Calculated properties

crystal, space group, experiment, method, remark, result
MnNi, P4/mmm, "a = 2.61, c = 3.49 Å (diffraction)", rev-vdW-DF2, -, cell parameter a 2.526 Å; c-axis length 3.568 Å
hcp Tm, P63/mmc, "a = 3.53, c = 5.55 Å (293 K)", r2SCAN, -, cell parameter a 3.526 Å; c-axis length 5.663 Å
rock salt AgBr, Fm3̄m, a = 5.78 Å (cubic), RPBE, -, cell parameter a 5.995 Å
In₄P₆S₁₈, P2₁/c, -, r2SCAN, -, cell parameter a 7.095 Å; unit-cell parameter b 10.601 Å; c-axis length 18.382 Å; β 106.76 deg
zircon-type GdO₄V, -, "a = 7.21, c = 6.346 Å (298 K, powder XRD)", PBE+U, -, cell parameter a 7.277 Å; c-axis length 6.380 Å
FeMo₂O₈Rb, P3̄m1, "a = 5.69, c = 7.48 Å", revPBE+D3, D3 may have made this false, cell parameter a 5.760 Å; c-axis length 7.620 Å
RuSe2, Pa-3, a = 5.921 Å (pyrite), r2SCAN0, -, cell parameter a 5.929 Å
Pb₃Y₅, P6₃/mcm, -, r2SCAN+rVV10, -, cell parameter a 8.999 Å; c-axis length 6.621 Å
CaFeO₆Si₂ hedenbergite, -, "a = 9.845, b = 9.029, c = 5.245 Å (single crystal, 298 K, single-crystal X-ray diffraction, on the paper's own axes)", r2SCAN+D3, -, cell parameter a 9.819 Å; unit-cell parameter b 8.946 Å; c-axis length 5.213 Å; β 104.22 deg
Cl₄Te, C2/c, -, vdW-DF2, -, cell parameter a 17.229 Å; unit-cell parameter b 10.719 Å; c-axis length 15.381 Å; β 116.80 deg
F₁₂H₂₄N₆O₁₂S₃Sb₄, P3, "a = 16.993, c = 7.514 Å (trigonal, single crystal, 153 K, X-ray diffraction)", B3LYP, it relaxed far from the starting structure, cell parameter a 17.709 Å; c-axis length 7.662 Å
B20 FeGe, P2₁3, "a = 4.699 Å (cubic B20, 295 K, powder X-ray diffraction)", revPBE+D3, -, cell parameter a 4.591 Å